Computed values

Task: estimate the SCAN result for Nb2Zr2HfC2N3 [Imm2].
Answer: density of states within about 0.2 eV of the Fermi level 0.300 states/eV per atom

Task: estimate the r²SCAN result for TaNb2VO10 (tantalum niobium vanadium oxide) [Pm] (remark: doubtful).
Answer: mean electron effective mass 2.72 electron masses

Q: What does MACE-MPA-0 (machine-learned potential) give for La2ScAl3O9 (lanthanum scandium aluminum oxide) [P-3m1]?
A: The lowest optical phonon at the zone centre (negative if imaginary) is -267.3 cm⁻¹.

Q: What does PET-OMat-S (machine-learned potential) give for HfNbO4 (hafnium niobium oxide) [Pmn21]?
A: The bulk modulus is 209 GPa.

Q: What does r²SCAN give for the La-Pd-Al compound LaPd2Al3 [P6/mmm]?
A: The volume is 18.6 Å³ per atom.
As measured, it has a volume of 18.51 Å³/atom (diffraction).

Q: What does GGA-PBEsol give for ordered Sc0.25In0.25Al0.5N [P2/m]?
A: The lowest optical phonon at the zone centre (negative if imaginary) is 151.9 cm⁻¹ and the mean electronic relative permittivity is 7.635.

Task: estimate the GGA-PBEsol result for YNbO4 (yttrium niobium oxide) [P2/c] (biaxially strained by +2% in the (010) plane).
Answer: static dielectric constant 18.3

Task: estimate the SevenNet-l3i5 (machine-learned potential) result for TiV3O8 [C2/m] (+2.25% shear strain between [100] and [010]).
Answer: energy relative to the unstrained cell 1.295 meV/atom and shear stress 1.766 GPa

Task: estimate the GGA-PBEsol result for ScGaN2 [Fd-3m].
Answer: formation energy -1.07 eV per atom

Q: What does r²SCAN give for TiHf2NbC4 [C2/m] (+0.8% biaxial strain in the (100) plane)?
A: The longest distance from Hf to its first shell of neighbours is 2.319 Å and the strain normal to the (100) plane is -0.399 %.

Task: estimate the DFT-LDA result for Nb2MoReS8 (niobium molybdenum rhenium sulfide) [Pmm2] (remark: doubtful: it includes the strain energy of another functional's geometry).
Answer: formation energy -1.14 eV per atom

Task: estimate the MACE-MPA-0 (machine-learned potential) result for the Au-Pd-Sn-Bi compound AuPdSnBi [P3m1].
Answer: formation energy -0.28 eV per atom

Q: What does SevenNet-l3i5 (machine-learned potential) give for Cd4Ga2O7 (cadmium gallium oxide) [P63/mmc]?
A: The formation energy is -1.22 eV per atom.

Task: estimate the GGA-PBE result for BaTiO3 (barium titanium oxide) [Amm2] (biaxially strained by +1% in the (001) plane).
Answer: energy relative to the unstrained cell 2.243 meV/atom and mean in-plane stress, positive in tension 2.864 GPa

Task: estimate the GGA-PBE result for a 2D slab of PbSe (lead selenide).
Answer: mean in-plane Young's modulus of the sheet 47.70 N/m

Q: What does GGA-PBE give for La2LuAlO6 (lanthanum lutetium aluminum oxide) [R-3] (biaxially strained by -2.25% in the (0001) plane)?
A: The mean in-plane stress, positive in tension is -7.291 GPa.

Q: What does GGA-PBE give for WTiO4 (tungsten titanium oxide) [Cmmm] (biaxially strained by -1.5% in the (100) plane)?
A: The longest distance from O to its first shell of neighbours is 2.016 Å and the strain normal to the (100) plane is 0.562 %.

Q: What does GW (G0W0@PBE) give for HfO2 (hafnium oxide) [P-3m1]?
A: The calculated smallest direct gap is 6.613 eV.
When HfO2 (monoclinic, P21/c) is measured, the smallest direct gap is 5.61 eV (powder, 300 K, diffuse reflectance).

Task: estimate the GGA-PBEsol result for K2TaBiO6 (potassium tantalum bismuth oxide) [Fm-3m].
Answer: lowest optical phonon at the zone centre (negative if imaginary) 68.19 cm⁻¹ and birefringence (extraordinary less ordinary index) 0.000

Q: What does PET-OMat-S (machine-learned potential) give for cubic perovskite LaAlO3?
A: The volume is 11.1 Å³ per atom.
Measurements on it find a volume of 11.08 Å³/atom (diffraction).

Task: estimate the GFN1-xTB (tight binding) result for YInGa4N6 (yttrium indium gallium nitride) [Cm] (biaxially strained by +1.2% in the (010) plane).
Answer: energy relative to the unstrained cell 1.778 meV/atom and mean in-plane stress, positive in tension 1.835 GPa

Task: estimate the GGA-PBE result for KBiZr2O6 (potassium bismuth zirconium oxide) [Pmm2] ([010] axis strained uniaxially by +1.2%).
Answer: longest distance from Zr to its first shell of neighbours 2.249 Å and mean transverse strain -0.379 %

Task: estimate the DFT-LDA result for Ba3PbTa2O9 [P-3m1].
Answer: volume 15.3 Å³ per atom

Task: estimate the HSE result for ordered AlAs0.4Sb0.6 [I-4m2].
Answer: calculated band gap 1.50 eV

Task: estimate the GGA-PBEsol result for ordered GaP0.6As0.4 [R3m].
Answer: density 4.657 g/cm³, mean distance to the nearest neighbour 2.376 Å, lattice constant a 3.907 Å, lattice constant c 47.87 Å and mean distance from the Ga site to its 4 nearest neighbours 2.393 Å

Task: estimate the GGA-PBE result for Si2GeN4 [P21/m].
Answer: volume 11.3 Å³ per atom

Q: What does r²SCAN give for Mo2As2O [R-3m] (+3% uniaxial strain along [0001])?
A: The density of states within about 0.2 eV of the Fermi level is 0.744 states/eV per atom and the energy relative to the unstrained cell is 8.993 meV/atom.

Task: estimate the revPBE+D3(BJ) result for SrFCl [P4/nmm].
Answer: elastic constant C33 73.33 GPa, elastic constant C44 25.09 GPa, Poisson's ratio (Hill average) 0.279, longitudinal speed of sound in a polycrystal 4.532 km/s, transverse speed of sound in a polycrystal 2.510 km/s and elastic Debye temperature 305.4 K
When SrFCl (P4/nmm) is measured, the C33 is 76.8 GPa (ultrasonic and Brillouin scattering) and the C44 is 28.7 GPa (ultrasonic and Brillouin scattering).

Q: What does PET-OMat-S (machine-learned potential) give for Cu2AlSb (copper aluminum antimonide) [Pmn21] ([001] axis strained uniaxially by +3%)?
A: The energy relative to the unstrained cell is 4.154 meV/atom and the uniaxial stress, positive in tension is 2.413 GPa.

Q: What does GGA-PBEsol give for YTaO4 [P-4m2] (remark: doubtful)?
A: The mean electron effective mass is 0.65 electron masses.

Task: estimate the WC result for ordered W0.5Mo0.5N [P-3m1] (biaxially strained by -2% in the (0001) plane).
Answer: density of states within about 0.2 eV of the Fermi level 0.435 states/eV per atom and mean Fermi velocity 7.511 10⁵ m/s

Q: What does GGA-PBE give for Nb2RuC [P63/mmc]?
A: The density is 8.938 g/cm³, the mean distance to the nearest neighbour is 2.327 Å, the lattice constant a is 3.072 Å, the lattice constant c is 13.59 Å and the mean distance from the Ru site to its 12 nearest neighbours is 2.923 Å.